Calculated properties

We ran DFT (PBEsol) on Fe2PtNi (space group Pmmm) (+3% biaxial strain in the (001) plane) and found that its average DOS within approximately ±0.2 eV of the Fermi level is 0.682 states/eV per atom, its average Fermi velocity is 3.884 10⁵ m/s, its spin polarisation near the Fermi level is -49.01 %, its largest atomic spin magnetic moment is 2.761 μB, its strain-induced change in total energy is 28.45 meV/atom and its mean in-plane stress σ$_∥$ (positive = tensile) is 12.02 GPa.
When CoMo (space group #221) is calculated with DFT (PBEsol) (remark: not the ground state), the average DOS within approximately ±0.2 eV of the Fermi level is 1.671 states/eV per atom, the spin polarisation near the Fermi level is -27.62 %, the single-crystal elastic constant C11 is 158.0 GPa, the single-crystal elastic constant C12 is 297.8 GPa, the single-crystal elastic constant C44 is 111.8 GPa and the largest atomic spin magnetic moment is 1.495 μB.
We ran r2SCAN+rVV10 on TiCoCuPt (space group P4mm) (remark: doubtful) and found that its average DOS within approximately ±0.2 eV of the Fermi level is 0.454 states/eV per atom and its average Fermi velocity is 2.267 10⁵ m/s.
We ran DFT (LDA) on Mn$_3$SnC (space group #221) and found that its average DOS within approximately ±0.2 eV of the Fermi level is 0.830 states/eV per atom, its spin polarisation near the Fermi level is -36.92 % and its largest atomic spin magnetic moment is 0.969 μB. Experimentally, it has an ordered moment of 2.4 μB (cubic antiperovskite, powder, for Mn, neutron diffraction).
When ErGa$_3$ (space group #221) (at 10 GPa) is calculated with DFT (r2SCAN), the average DOS within approximately ±0.2 eV of the Fermi level is 1.851 states/eV per atom, the average Fermi velocity is 1.602 10⁵ m/s, the spin polarisation near the Fermi level is -85.58 % and the largest atomic spin magnetic moment is 2.688 μB.
When CoMnAs$_2$ (space group #31) (at 8 GPa) is calculated with LAK, the average DOS within approximately ±0.2 eV of the Fermi level is 0.391 states/eV per atom, the spin polarisation near the Fermi level is 19.26 % and the largest atomic spin magnetic moment is 3.114 μB.
When CoSi (space group P63/mmc) (started as wurtzite) is calculated with DFT (PBEsol), the average DOS within approximately ±0.2 eV of the Fermi level is 0.821 states/eV per atom and the relative total energy (P213 phase taken as zero) is 782.1 meV/atom.
When zinc-blende TaN (space group F-43m) is calculated with DFT (LDA), the average DOS within approximately ±0.2 eV of the Fermi level is 0.613 states/eV per atom and the average Fermi velocity is 4.116 10⁵ m/s.
When Ru$_3$Co (space group #25) is calculated with DFT (PBEsol), the average DOS within approximately ±0.2 eV of the Fermi level is 1.027 states/eV per atom, the spin polarisation near the Fermi level is 2.13 % and the largest atomic spin magnetic moment is 0.459 μB.
We ran r2SCAN+rVV10 on Cr2OTeI2 (space group Pmm2) and found that its average DOS within approximately ±0.2 eV of the Fermi level is 0.477 states/eV per atom, its spin polarisation near the Fermi level is 85.24 % and its largest atomic spin magnetic moment is 3.562 μB.
We ran rev-vdW-DF2 on Sn4C3Ge (space group P3m1) (+0.75% uniaxial strain along [0001]) and found that its average DOS within approximately ±0.2 eV of the Fermi level is 0.258 states/eV per atom.
We ran DFT (LDA) on WVSeTe3 (space group P3m1) (+2.4% biaxial strain in the (0001) plane, other dimensions held) and found that its average DOS within approximately ±0.2 eV of the Fermi level is 0.353 states/eV per atom, its spin polarisation near the Fermi level is -15.65 % and its largest atomic spin magnetic moment is 0.722 μB.
We ran DFT (PBE) on HfNbSe$_4$ (space group #10) (at 4 GPa) and found that its average DOS within approximately ±0.2 eV of the Fermi level is 0.419 states/eV per atom.
We ran DFT (LDA) on ZrSe2 (space group Fm-3m) (remark: doubtful) and found that its average DOS within approximately ±0.2 eV of the Fermi level is 0.558 states/eV per atom.
When MnFeCo$_3$Ni$_3$ (space group #99) (+2% [110] uniaxial strain) is calculated with DFT (PBEsol), the average DOS within approximately ±0.2 eV of the Fermi level is 1.177 states/eV per atom, the spin polarisation near the Fermi level is -4.00 %, the largest atomic spin magnetic moment is 2.649 μB, the strain-induced change in total energy is 3.350 meV/atom and the tension-positive uniaxial stress is 5.154 GPa.
When CSi3 (space group P3m1) (+2.4% uniaxial strain along [0001]) is calculated with rSCAN, the average DOS within approximately ±0.2 eV of the Fermi level is 0.243 states/eV per atom and the average Fermi velocity is 6.411 10⁵ m/s.
When rock-salt titanium(III) nitride (space group #225) is calculated with TPSS, the average DOS within approximately ±0.2 eV of the Fermi level is 0.421 states/eV per atom and the average Fermi velocity is 7.068 10⁵ m/s.
When hcp metallic silver is calculated with PBE+rVV10L, the average DOS within approximately ±0.2 eV of the Fermi level is 0.278 states/eV per atom and the average Fermi velocity is 13.44 10⁵ m/s.
We ran LAK on HfTaGeO$_6$ (space group #44) (at 10 GPa) and found that its average DOS within approximately ±0.2 eV of the Fermi level is 0.094 states/eV per atom.
When Cd$_2$Sn$_2$S$_3$Te (space group #47) (at 2 GPa) is calculated with WC, the average DOS within approximately ±0.2 eV of the Fermi level is 0.194 states/eV per atom.
When Mg$_3$AsBi (space group #67) (at 4 GPa) is calculated with r2SCAN+D3(BJ), the average DOS within approximately ±0.2 eV of the Fermi level is 0.211 states/eV per atom.
When WReS$_4$ (space group #187) (at 2 GPa) is calculated with DFT (LDA), the average DOS within approximately ±0.2 eV of the Fermi level is 0.527 states/eV per atom.
We ran vdW-DF2 on HfZrNbTe$_6$ (space group #156) and found that its average DOS within approximately ±0.2 eV of the Fermi level is 0.491 states/eV per atom.
When TiTaCN (space group #160) (at 4 GPa) is calculated with DFT (r2SCAN), the average DOS within approximately ±0.2 eV of the Fermi level is 0.322 states/eV per atom and the average Fermi velocity is 6.835 10⁵ m/s.